{"formula": "cesium lead iodide dibromide", "sg": "#123", "xc": "GW (G₀W₀@PBE)", "calculated band gap [eV]": 1.95}
{"formula": "Pb3VN3", "sg": "Cmcm", "case": "on the lattice of Ca3VN3", "xc": "WC", "calculated band gap [eV]": 0.00}
{"formula": "LiAgCl2", "sg": "#141", "xc": "rev-vdW-DF2", "calculated band gap [eV]": 1.53}
{"formula": "CaTiCd4Sb4", "sg": "#10", "xc": "RPBE", "calculated band gap [eV]": 0.00}
{"formula": "InBN2", "sg": "#156", "xc": "r2SCAN", "calculated band gap [eV]": 1.10}
{"formula": "Mg2ZnO3", "sg": "#164", "case": "-2.4% biaxial strain in (0001), no Poisson relaxation", "xc": "PBE", "calculated band gap [eV]": 3.46}
{"formula": "SnIn2Te4", "case": "sheet", "xc": "WC", "calculated band gap [eV]": 0.00}
{"formula": "ScInGaN3", "sg": "P3m1", "case": "+1.5% uniaxial strain along [1-100]", "xc": "PBEsol", "calculated band gap [eV]": 0.80}
{"formula": "Mo4Se7Te", "sg": "Pm", "case": "+4.5% biaxial strain in the (001) plane, other dimensions held", "xc": "GW (G₀W₀@PBE)", "calculated band gap [eV]": 0.73}
{"formula": "Fe3Co10Pt", "sg": "#156", "case": "under biaxial strain of +1% in the (0001) plane", "xc": "PBEsol", "calculated band gap [eV]": 0.00}
{"formula": "InSbSeTe2", "case": "ultrathin sheet", "xc": "HSE03", "calculated band gap [eV]": 0.93}
{"formula": "zinc-blende gallium(III) arsenide", "sg": "#216", "case": "under biaxial strain of +1.5% in the (001) plane", "xc": "GW (G₀W₀@PBEsol)", "calculated band gap [eV]": 1.04, "lab value": "unstrained GaAs (cubic, F-43m): band gap 1.42 eV (direct)"}
{"formula": "Zr2S3Se", "sg": "#156", "xc": "HSE06@PBE", "calculated band gap [eV]": 1.27}
{"formula": "Si2GeSn", "sg": "#156", "case": "under biaxial strain of -3% in the (0001) plane", "xc": "r2SCAN", "calculated band gap [eV]": 0.00}
{"formula": "MgHgSe2", "sg": "#160", "case": "under biaxial strain of +2% in the (10-10) plane", "xc": "HSE06@PBE", "calculated band gap [eV]": 1.02}
{"formula": "Ca3BPO3", "sg": "P63/mmc", "xc": "HSE06", "calculated band gap [eV]": 3.40}
{"formula": "WSSe", "sg": "#164", "xc": "r2SCAN+rVV10", "calculated band gap [eV]": 0.99, "lab value": "WSSe (P3m1): optical gap 1.9 eV (film, 1 layer, 0 K, photoluminescence)"}
{"formula": "NbWS2Se2", "case": "ultrathin sheet", "xc": "RPBE", "calculated band gap [eV]": 0.00}
{"formula": "spinel In2CdS4", "xc": "HSE06@PBE", "calculated band gap [eV]": 2.37, "lab value": "band gap 2.28 eV (spinel, 300 K, indirect, allowed, optical)"}
{"formula": "AuGaGeSe4", "sg": "#82", "xc": "mBJ", "calculated band gap [eV]": 1.22}
{"formula": "rock-salt aluminium nitride", "xc": "HSE06", "calculated band gap [eV]": 5.75, "lab value": "AlN (wurtzite, P63mc): band gap 6.2 eV (298 K)"}
{"formula": "AuCo4In3", "sg": "#187", "case": "at 2.5 GPa", "xc": "PBE", "calculated band gap [eV]": 0.00}
{"formula": "Ge2BiSb3Te8", "sg": "#8", "case": "uniaxial strain ε = +3% along [010]", "xc": "PBEsol", "calculated band gap [eV]": 0.00}
{"formula": "Hf2ZrTiSi4", "sg": "#6", "case": "shear strain of +0.75% between the [010] and [001] directions", "xc": "PBE", "calculated band gap [eV]": 0.00}
{"formula": "GeBi2STe3", "case": "ultrathin sheet", "xc": "LDA", "calculated band gap [eV]": 0.30}
{"formula": "TiCoCu2", "sg": "#99", "case": "under biaxial strain of +0.5% in the (001) plane", "xc": "PBE", "calculated band gap [eV]": 0.00}
{"formula": "NbWAsP3", "sg": "Cm", "case": "at 4 GPa", "xc": "r2SCAN+rVV10", "calculated band gap [eV]": 0.00}
{"formula": "InAlSbAs", "sg": "R3m", "case": "on the lattice of InGaSbAs", "xc": "revPBE", "calculated band gap [eV]": 0.00}
{"formula": "magnesia", "sg": "#225", "case": "at 3 GPa", "xc": "TPSS", "calculated band gap [eV]": 5.31, "lab value": "MgO (Fm-3m) at ambient pressure: band gap 7.8 eV (direct)"}
{"formula": "rhombohedral barium titanium oxide", "xc": "WC", "calculated band gap [eV]": 2.18, "lab value": "BaTiO3 (P4mm): band gap 3.23 eV"}
{"formula": "WCu", "sg": "#129", "case": "under biaxial strain of +1.6% in the (100) plane", "xc": "PBE", "calculated band gap [eV]": 0.00}
{"formula": "HfTiO4", "sg": "P21/c", "xc": "RPBE", "calculated band gap [eV]": 2.17, "lab value": "HfTiO4 (orthorhombic, Pbcn): optical gap 3.42 eV (film, annealed, indirect allowed transition, XPS Hf:Ti 0.38:0.62, optical absorption)"}